r2SCAN predicts that LaGaO₃ (lanthanum gallate) (space group #74) has a bulk modulus of 186 GPa. In experiments on LaGaO3 (Pnma), the bulk modulus is 172 GPa (isothermal equation of state from diffraction to 2.2 GPa).
r²SCAN+D3(BJ)-ATM gives NbS₄Se₂Sn₂ (space group #12) (+0.75% biaxial strain in the (001) plane) a density of states within about 0.2 eV of the Fermi level of 0.237 states/eV per atom, an energy relative to the unstrained cell of 0.709 meV/atom and a mean in-plane stress, positive in tension of 0.615 GPa.
PET-OMat-S (machine-learned potential) predicts that AuCo₂CuPt₄ (space group #99) (+3% biaxial strain in the (110) plane) has an energy relative to the unstrained cell of 13.69 meV/atom and a mean in-plane stress, positive in tension of 4.782 GPa.
LDA gives Br₆OsTl (space group #166) a net moment of 0.00 μB/atom.
PBEsol predicts that Cd₃SSe₅Sn₃ (space group #156) has a hole mass (harmonic mean over directions) of 0.851 m_e.
MN15 predicts that wurtzite gallium arsenide (space group #186) (-1.5% biaxial strain in the (11-20) plane) has a theoretical smallest direct gap of 2.676 eV. Experiment gives unstrained GaAs (cubic, F-43m) a band gap of 1.4 eV (298 K).
r2SCAN gives CuFeBr2I2 (space group P1) (-2% biaxial strain in the (010) plane) a volume of 32.9 Å³/atom.
r2SCAN gives Br₄IIn₅ (space group #12) a mean distance from the In site to its 6 nearest neighbours of 3.349 Å.